Calculated properties

Within SevenNet-l3i5 (machine-learned potential), W3Ti4MoSi8 (Pm) is found to have a bulk modulus of 191 GPa. Within PET-OMAD-S (machine-learned potential), tantalum disilicide (#191) is found to have a bulk modulus of 171 GPa. Experimentally, TaSi2 (P6422) has a bulk modulus of 192.5 GPa (295 K, resonant ultrasound spectroscopy). NbCrC (P3m1) was studied in SevenNet-l3i5 (machine-learned potential), where its bulk modulus equals 211 GPa. PbSb (#225) was studied in PET-OMat-S (machine-learned potential), where its bulk modulus equals 37 GPa. Within PET-OMat-S (machine-learned potential), ScInN2 (P-6m2) is found to have a bulk modulus of 147 GPa. Ni<sub>6</sub>TaW (#187) was studied in PET-OMat-S (machine-learned potential), where its bulk modulus equals 236 GPa. AlCuSe<sub>4</sub>Si (#40) was studied in PET-OMAD-S (machine-learned potential), where its bulk modulus equals 40 GPa. Mg<sub>4</sub>S<sub>3</sub>Te (#156) was studied in PBEsol+D3, where its bulk modulus equals 53 GPa. rubidium hexachloroplumbate (#225) was studied in r2SCAN, where its bulk modulus equals 14 GPa. C<sub>2</sub>GeSi<sub>3</sub> (#186) was studied in PET-OMat-S (machine-learned potential), where its bulk modulus equals 137 GPa. B2 ruthenium aluminide (#221) was studied in r2SCAN, where its bulk modulus equals 224 GPa. In the lab, it shows a bulk modulus of 208 GPa (polycrystal, experimental column of Table 8). Within PET-OMat-S (machine-learned potential), MgNaO<sub>4</sub>V (#63) is found to have a bulk modulus of 82 GPa.